First-principles data

1. CdHg5Se2Te4 in C2: r2SCAN+D3(BJ)-ATM ΔEf -0.26 eV per atom
2. Ag2HgSiSe2Te2 in Fmm2: r2SCAN ΔEf -0.22 eV per atom
3. CdPbAs2 in I-42d: PET-OMat-S+D3(BJ) (machine-learned potential) ΔEf 0.12 eV per atom
4. MgCdZnTe2Se in C2: PBEsol+D3(BJ) (remark: doubtful: it includes the strain energy of another functional's geometry) ΔEf -0.51 eV per atom
5. CdRh2Sn in Fm-3m: RPA@r2SCAN ΔEf -0.43 eV per atom
6. MgAg2SiS4 in I-4: LAK (remark: doubtful: it includes the strain energy of another functional's geometry) ΔEf -0.86 eV per atom
7. TaGeSi in P4/mmm: PET-OMat-S (machine-learned potential) ΔEf -0.26 eV per atom
8. VRuO4 in Cmmm: r2SCAN (remark: doubtful: the cells may be in different spin or electronic states, so their differences needn't come from the stated change) ΔEf -1.86 eV per atom
9. carborundum in P4_2/mnm: HSE06 (remark: doubtful: it includes the strain energy of another functional's geometry) ΔEf -0.22 eV per atom [lab value: SiC (F-43m): formation enthalpy -73.1 kJ/mol (give or take 0.033, at 298 K)]
10. NbMoW10 in P-1: PET-MAD-S 1.6 (machine-learned potential) ΔEf -0.01 eV per atom
11. ScGa3Se2Te4 in R3m: r2SCAN+SOC (remark: doubtful: it includes the strain energy of another functional's geometry) ΔEf -0.58 eV per atom
12. Mg2Zn4S2TeSe3 in C2: optB88-vdW (remark: doubtful: it includes the strain energy of another functional's geometry) ΔEf -0.95 eV per atom
13. TaNb2Co6Ga3 in Immm: PBEsol ΔEf -0.36 eV per atom
14. Ti2InC in R3m: HSE06 ΔEf -0.79 eV per atom
15. Ti2WC2 in R3m: optB88-vdW ΔEf -0.75 eV per atom
16. HfMo3S5Te3 in P3m1: HSE06+D3(BJ) ΔEf -0.83 eV per atom
17. Ag4SiGeS6 in Cm: SCAN (remark: doubtful: it includes the strain energy of another functional's geometry) ΔEf -0.34 eV per atom
18. CuAgCdSiTe4 in I-4: r2SCAN+rVV10 (remark: doubtful: it includes the strain energy of another functional's geometry) ΔEf -0.19 eV per atom
19. W2Ni in I4/mcm: optB86b-vdW ΔEf 0.09 eV per atom
20. WMoC2 in Pmm2: RPA@r2SCAN ΔEf -0.19 eV per atom
21. Pb2Si in Imma: r2SCAN ΔEf 0.29 eV per atom
22. Ta2HfSi3C6 in P3m1: MACE-MPA-0 (machine-learned potential) ΔEf -0.04 eV per atom
23. CrNi2 in P63/mmc: RPA@r2SCAN (remark: doubtful: it includes the strain energy of another functional's geometry) ΔEf 0.12 eV per atom
24. Sc3ZnGa3Ge2 in P-62m: r2SCAN ΔEf -0.59 eV per atom